DFT results

alpha-aluminum by PBEsol → DOS within ~0.2 eV of E_F 0.381 states/eV per atom, average v_F 14.88 10⁵ m/s
trigonal ReSnS2Se2 in P3m1, no. 156 by rev-vdW-DF2 → DOS within ~0.2 eV of E_F 0.413 states/eV per atom, spin polarization near the Fermi level 50.04 %, largest local spin magnetic moment μ_spin 0.833 μ_B
orthorhombic Pb2CdSSe2 in Immm, no. 71 by MACE-MPA-0 (machine-learned potential) (remark: without LO-TO splitting) → highest-frequency Γ mode without LO–TO splitting 195 1/cm
rhombohedral Ga2CO in R-3m, no. 166 by PBEsol → min. optical phonon freq. at Γ (imag. as negative) -187.5 1/cm
cubic indium monotelluride (InTe) in Fm-3m, no. 225 by PBE+D3 (remark: without LO-TO splitting) → highest-frequency Γ mode without LO–TO splitting 81 1/cm
orthorhombic barium titanate, +3% biaxial strain in (001), no Poisson relaxation by PBE0 → calculated E_gap 4.39 eV [expt.: unstrained BaTiO3 (tetragonal perovskite): band gap 3.2 eV (approximate value)]
orthorhombic Cr3GeO8 in Pmmm, no. 47, cell parameters taken from Cr3SiO8 by PBE → net magnetic moment μ 0.50 μB per atom
tetragonal MnFe2Al in I4/mmm, no. 139, at 6 gigapascals by r²SCAN → net magnetic moment μ 0.00 μB per atom [expt.: MnFe2Al (L21) at ambient pressure: saturation moment per atom 0.395 μB (spontaneous magnetisation at 4.2 or 5 K)]
monoclinic TaNbO5 in Pm, no. 6, +1.2% isotropic strain within the (010) plane by SevenNet-0+D3(BJ) (machine-learned potential) → average volume per atom 14.4 Å3/atom
cubic Pb2HfZrO6 in Fm-3m, no. 225 by r²SCAN → average volume per atom 14.2 Å3/atom
tetragonal FeNiO2 in P4/mmm, no. 123, -1.5% isotropic strain within the (001) plane by PBE → unit-cell edge length a 3.004 Å, lattice parameter c 4.303 Å, density 6.267 g/cm3, mean nearest-neighbor separation 2.124 Å, shortest bond length from Fe to its first coordination sphere 2.124 Å, longest Fe–neighbour distance in the first coordination sphere 2.151 Å
trigonal Ge3Si2C in P3m1, no. 156 by MACE-MPA-0 (machine-learned potential) → min. optical phonon freq. at Γ (imag. as negative) 72.91 1/cm
tetragonal rutile tin dioxide by PBE → average volume per atom 12.6 Å3/atom [expt.: volume 11.91 Å³/atom (diffraction)]
rhombohedral LiInPI in R3m, no. 160 by PBEsol → effective mass of electrons 0.40 m₀
FeSbI in Pmn21 by r²SCAN → min. optical phonon freq. at Γ (imag. as negative) 96.76 1/cm
orthorhombic zinc orthostannate (Zn2SnO4) in Pbam, no. 55, +0.5% isotropic strain within the (001) plane by LAK → effective mass of electrons 0.23 m₀ [expt.: unstrained Zn2SnO4 (Fd-3m): electron mass 0.23 m_e]
orthorhombic GeSi2N4 in Imma, no. 74 by PBE0@PBE → calculated E_gap 3.86 eV
monoclinic Cd3In2GeO8 in Cm, no. 8, -2% axial strain in the [100] direction by PBE → harmonic average of the effective mass of holes over crystal directions 4.001 m₀
monoclinic Ge3Si3N8 in Pm, no. 6 by PBEsol → average volume per atom 11.5 Å3/atom
tetragonal RbCuTiN2 in P-4m2, no. 115 by PBEsol → ΔE_f -0.60 eV per atom
orthorhombic Ga3AlSb3As in Amm2, no. 38, -1.2% isotropic strain within the (001) plane by LDA (remark: doubtful: the gap is so narrow that the bands may be crossed or inverted) → calculated E_gap 0.13 eV
MgNiCr4O8 in F-43m by PET-OMat-S (machine-learned potential) → average volume per atom 10.9 Å3/atom
orthorhombic LaTaN2O in Fmmm, no. 69, -2% axial strain in the [010] direction by r²SCAN → longest Ta–neighbour distance in the first coordination sphere 2.079 Å, mean transverse strain ε_trans 0.471 %
trigonal HgBe3S3Se in P3m1, no. 156 by PBE → calculated E_gap 0.18 eV
AgNiPdSn in Amm2 by PET-OMat-S (machine-learned potential) → min. optical phonon freq. at Γ (imag. as negative) 20.02 1/cm
Ba2TiTaO6 in P4/mmm, +2.4% biaxial strain in the (100) plane by PBEsol → lattice parameter c 8.287 Å, density 7.287 g/cm3, mean nearest-neighbor separation 2.176 Å, shortest bond length from O to its first coordination sphere 1.993 Å, longest O–neighbour distance in the first coordination sphere 2.113 Å, ε_⊥ (normal to the (100) plane) -1.265 %
rhombohedral Mg2Cd2Zn3O7 in R3m, no. 160, +2.4% isotropic strain within the (0001) plane by PBE → average volume per atom 14.0 Å3/atom
AgAuCuSn in P3m1, -1% biaxial strain in the (0001) plane by PET-OMAD-S (machine-learned potential) → average volume per atom 18.9 Å3/atom
hexagonal Al2TeSe in P-6m2, no. 187, under +3% shear between [11-20] and [0001] by HSE06 → calculated minimum direct band gap 2.026 eV
cuprite cuprous oxide, -1.2% isotropic strain within the (110) plane by PBE0 → calculated minimum direct band gap 2.848 eV [expt.: unstrained Cu2O (Pn-3m): band gap 2.17 eV (0 K)]
monoclinic SnCdZn4O6 in Cm, no. 8 by PBE → average volume per atom 13.9 Å3/atom
CsCl-type thallium iodide by LDA → arithmetic mean of the Voigt and Reuss shear moduli 11.85 GPa, modulus of elasticity (Hill average) 31.18 GPa, elastic modulus C11 45.98 GPa, elastic modulus C12 19.36 GPa, elastic modulus C44 10.96 GPa